Computed values

ordered In₀.₄Al₀.₆As in I4̄m2
functional: PBEsol
formation energy from the elements: -0.3 eV/atom

SbAl₃P₄ in P3m1
functional: SG4
lowest ω_opt(Γ) (< 0 if imaginary): -42.37 cm^-1

Ra₂NaO₆Cl in Fm3̄m
functional: r²SCAN
formation energy from the elements: -1.3 eV/atom

Hf2Ti3N4 in P-3m1
functional: HSE06
computed energy band gap: 0.0 eV

ScHfP2 in C2/m
functional: PBEsol
mean density of states in a window of roughly ±0.4 eV centred on EF: 0.337 states/eV per atom

In2Ga3Sb5 in R3m
functional: r²SCAN
lowest ω_opt(Γ) (< 0 if imaginary): 28.82 cm^-1
directionally averaged lattice thermal conductivity κL at 300 K: 11.45 W m-1 K-1
phonon thermal conductivity κph in the plane normal to c at 300 K: 12.67 W m-1 K-1
average lattice thermal conductivity of the isotopically pure crystal at 300 K: 11.58 W m-1 K-1

Zn₄MoHf in F4̄3m
functional: r²SCAN
electrical resistivity at 300 K: 43 μΩ-cm

Sc4OSe3 in Cmmm
functional: PBEsol
remark: without LO-TO splitting
highest optical phonon frequency at Γ: 360 cm^-1

TiVCN in P2/m
functional: PET-OMat-S (machine-learned potential)
remark: without LO-TO splitting
highest optical phonon frequency at Γ: 695 cm^-1

KGaH2 in Cmcm
functional: PBEsol
remark: doubtful
⟨ε∞⟩: 5.916
long-wavelength refractive index n∞ averaged over polarisation directions: 2.432

Al₃Cu₂ in P3̄m1
functional: SCAN
average volume per atom: 14 Å³/atom

Au2Cu3 in I4/mmm
functional: PBEsol
remark: without LO-TO splitting
highest optical phonon frequency at Γ: 213 cm^-1

Ti₂PbSrO₆ in Pmm2
functional: optB88-vdW
remark: doubtful: it includes the strain energy of another functional's geometry
formation energy from the elements: -3.1 eV/atom

VTaSi₂P₂ in P4mm
functional: BEEF-vdW
mean density of states in a window of roughly ±0.4 eV centred on EF: 0.257 states/eV per atom

ordered Ge₀.₅Si₂.₅N₄ in F4̄3m, -1.6% uniaxial strain along [111]
functional: r2SCAN+D3(BJ)-ATM
average volume per atom: 8 Å³/atom

4H-silicon carbide in P6₃mc, -3.6% biaxial strain in the (0001) plane, other dimensions held
functional: EDIP (force field)
ΔE vs. the undeformed cell: 48.58 meV/atom
half-trace of the in-plane stress tensor (compression negative): -21.87 GPa

TiZr₂HfN₄ in Pmmm
functional: r²SCAN
mean density of states in a window of roughly ±0.2 eV centred on EF: 0.345 states/eV per atom

Ti₃NbC₂N₂ in I4/mmm, on the lattice of HfTi3C2N2
functional: r²SCAN
electrical resistivity at 300 K: 31 μΩ-cm

ScLaRb₂S₄ in P2/m
functional: MACE-MPA-0 (machine-learned potential)
remark: without LO-TO splitting
highest optical phonon frequency at Γ: 266 cm^-1

CuPd₇ in Fm3̄m
functional: LAK
remark: doubtful
mean density of states in a window of roughly ±0.2 eV centred on EF: 1.603 states/eV per atom

SrAg2Ga in R-3m
functional: PET-OMAD-S (machine-learned potential)
formation energy from the elements: -0.3 eV/atom

TaHfWMo in P4mm, on the lattice of TaNbWMo
functional: LDA
mean density of states in a window of roughly ±0.2 eV centred on EF: 1.043 states/eV per atom
average vF: 5.375 10⁵ m/s

cubic nitrogen dioxide in Im3̄
functional: rev-vdW-DF2
remark: without LO-TO splitting
highest optical phonon frequency at Γ: 1785 cm^-1
observed: highest zone-centre phonon 1724 cm⁻¹ (Raman)

BSiPN4 in R3, +1.5% biaxial strain in the (10-10) plane
functional: PBEsol
ΔE vs. the undeformed cell: 7.375 meV/atom
half-trace of the in-plane stress tensor (compression negative): 6.573 GPa